When ordered Ba0.25Sr0.75F2 in R-3m, #166 (+0.5% isotropic strain within the (0001) plane) is calculated with DFT-PBEsol, the a-axis length is 4.176 angstrom, the c lattice constant is 40.49 angstrom, the crystal density is 4.497 g/cm3, the average nearest-neighbor distance is 2.497 angstrom, the smallest first-neighbour distance of strontium is 2.470 angstrom and the longest Sr bond length in the first coordination shell is 2.538 angstrom.
When HfNb2N3 in P4/mmm (at 6 GPa) is calculated with DFT-r2SCAN, the a-axis length is 3.120 angstrom, the c lattice constant is 13.31 angstrom, the crystal density is 10.41 g/cm3, the average nearest-neighbor distance is 2.185 angstrom, the smallest first-neighbour distance of hafnium is 2.193 angstrom and the longest Hf bond length in the first coordination shell is 2.225 angstrom.
When As3Cl3Sn2Sr2 in Cm, #8 (-1.5% isotropic strain within the (100) plane) is calculated with rev-vdW-DF2, the a-axis length is 15.77 angstrom, the cell length b is 4.212 angstrom, the c lattice constant is 8.862 angstrom, the crystal density is 4.536 g/cm3, the average nearest-neighbor distance is 2.824 angstrom and the smallest first-neighbour distance of strontium is 2.836 angstrom.
When S3SbTl3 in R3m, #160 is calculated with DFT-PBEsol, the a-axis length is 9.370 angstrom, the c lattice constant is 7.364 angstrom, the crystal density is 7.394 g/cm3 and the average nearest-neighbor distance is 2.687 angstrom. Measurements on it find a = 9.519, c = 7.364 Å (diffraction).
When Ag6InSn in P4/mmm is calculated with DFT-PBE, the a-axis length is 4.289 angstrom, the c lattice constant is 8.356 angstrom, the crystal density is 9.513 g/cm3 and the average nearest-neighbor distance is 2.989 angstrom.
We ran DFT-PBE on ordered W0.5Mo0.5Ru3 in P-6m2, #187 (-3% isotropic strain within the (11-20) plane) and found that its a-axis length is 5.414 angstrom, its c lattice constant is 4.230 angstrom, its crystal density is 13.34 g/cm3, its average nearest-neighbor distance is 2.641 angstrom, its smallest first-neighbour distance of molybdenum is 2.638 angstrom and its longest Mo bond length in the first coordination shell is 2.824 angstrom.
We ran DFT-r2SCAN on O9Pb3TiZr2 in Cmmm, #65 (under an applied pressure of 6 GPa) and found that its a-axis length is 5.735 angstrom, its cell length b is 17.28 angstrom, its c lattice constant is 4.029 angstrom, its crystal density is 8.283 g/cm3, its average nearest-neighbor distance is 2.102 angstrom and its smallest first-neighbour distance of oxygen is 1.929 angstrom.
We ran DFT-PBEsol on Fe7Mn in Cmmm, #65 (+1% isotropic strain within the (010) plane) and found that its a-axis length is 2.805 angstrom, its cell length b is 3.898 angstrom, its c lattice constant is 15.98 angstrom, its crystal density is 8.475 g/cm3, its average nearest-neighbor distance is 2.401 angstrom and its smallest first-neighbour distance of manganese is 2.401 angstrom.